Cs2MnCdBr6 (space group P-6m2), 2 + 2 superlattice / LDA+U (remark: not the ground state) / magnetization M: 0.5 μ_B/atom
Cr2TiTe2Se2 (space group Cm), 1 + 1 superlattice / HSE06 / magnetization M: 1.1 μ_B/atom
TiNi2Pt2 (space group P2/c), 2/2 SL / r2SCAN / magnetization M: 0.3 μ_B/atom
CoNi3Se4 (space group P-43m) / HSE06 (remark: doubtful) / magnetization M: 0.1 μ_B/atom
TaMnO2F4 (space group P4/mmm), 2/2 SL / r2SCAN (remark: not the ground state) / magnetization M: 0.5 μ_B/atom
PtRhCo8 (space group P4/m), 1/1 SL / PBEsol / magnetization M: 1.4 μ_B/atom
Zr2Sc2Co3Ga (space group P4mm), 2/2 SL / r2SCAN / magnetization M: 0.3 μ_B/atom
CoAgCu4 (space group Amm2), 1/1 SL / optB88-vdW / magnetization M: 0.2 μ_B/atom
La2Co2NiPt (space group Pmma), 1/1 SL / TM / magnetization M: 0.2 μ_B/atom
FeCo3Al2 (space group P4/mmm) / r2SCAN / magnetization M: 0.9 μ_B/atom
NdPt2Ge2 (space group I4/mmm) / LDA / magnetization M: 0.7 μ_B/atom
LaFe2Sn2 (space group I4/mmm) / PBEsol / magnetization M: 1.0 μ_B/atom
NdPt2Si2 (space group I4/mmm) / mBEEF / magnetization M: 0.7 μ_B/atom
EuAuAs (space group P6_3/mmc) / r2SCAN / magnetization M: 2.3 μ_B/atom [expt.: saturation moment per atom = 2.4 μB (in a saturating field, in the basal plane, 1.7 K, magnetisation isotherm)]
Heusler FeCo2Ge (space group Fm-3m) / PBEsol+SOC / magnetization M: 1.4 μ_B/atom [expt.: saturation moment per atom = 1.48 μB (Heusler)]
Cs2NiRhS4 (space group P2/c), 2 + 2 superlattice / HSE06 / magnetization M: 0.1 μ_B/atom
wolframite-type MnMoO4 / SCAN (remark: not the ground state) / magnetization M: 0.8 μ_B/atom
ordered MnAl0.5In0.25Ga0.25 (space group P4/mmm), 2/2 SL / rVV10 / magnetization M: 1.2 μ_B/atom
NiPtAuZn (space group P4/mmm), 1/1 SL / r²SCAN+SOC / magnetization M: 0.2 μ_B/atom
Co2PtPdCuSi (space group Pmm2), 3 + 3 superlattice / r2SCAN / magnetization M: 0.5 μ_B/atom
VFePt2 (space group P4/mmm) / PBEsol (remark: doubtful) / magnetization M: 0.2 μ_B/atom
Ir4Co3Ni3 (space group P4/mmm), 1 + 1 superlattice / PBEsol (remark: doubtful) / magnetization M: 0.5 μ_B/atom
FePtNi2 (space group I-4m2) / PBEsol / magnetization M: 1.1 μ_B/atom
VPt2Ga (space group P63/mmc) / LDA / magnetization M: 0.0 μ_B/atom